Computed values

With SevenNet-l3i5 (machine-learned potential), we obtain for tetragonal NaCuF2 (space group P4/mmm, tetragonal) an enthalpy of formation of -1.82 eV atom⁻¹.

Calculations on cubic MnPtAgPb (space group P-43m, cubic) with DFT (PBE) (remark: doubtful: it includes the strain energy of another functional's geometry) yield a ΔE vs. F-43m order of 6.105 meV/atom.

With DFT (PBE), we obtain for 2H delafossite CuGaO2 (remark: without LO-TO splitting) a highest Γ-point phonon frequency of 717 cm^-1. Measurements on CuGaO2 (rhombohedral delafossite, R-3m) find a highest zone-centre phonon of 729 cm⁻¹ (Raman spectroscopy).

Calculations on hexagonal VB2 with DFT (PBE) yield a density ρ of 5.117 g/cm^3, a mean distance to the closest neighbouring atom of 1.920 Å, a cell parameter a of 2.996 Å, a unit-cell parameter c of 3.028 Å and an avg. NN distance at the V site (12 neighbors) of 2.299 Å. In the lab, it shows a density of 5.1 g/cm³ (AlB2 type, X-ray density) and a = 2.998 Å.

Calculations on tetragonal SrTiO3 with MACE-MPA-0 (machine-learned potential) yield a ΔE (vs. P4/mbm phase) of -0.62 meV/atom.

With PET-OMAD-S (machine-learned potential), we obtain for PtAu (space group R-3m) (-1.6% biaxial strain in the (0001) plane) a total energy per atom referenced to zero strain of 8.189 meV/atom and an average in-plane normal stress (+ tensile, − compressive) of -5.494 GPa.

With DFT (r2SCAN), we obtain for Li4NiHg2Sn (space group R3m) (+1.6% uniaxial strain along [0001]) a mean atomic volume of 16.6 Å^3/atom.

With DFT (PBE), we obtain for HgZnS2 (space group P63mc) (+2.25% uniaxial strain along [1-100], other dimensions held) (remark: doubtful: the gap is so narrow that the bands may be inverted) a hole effective mass (harmonic mean over directions) of 0.135 mₑ.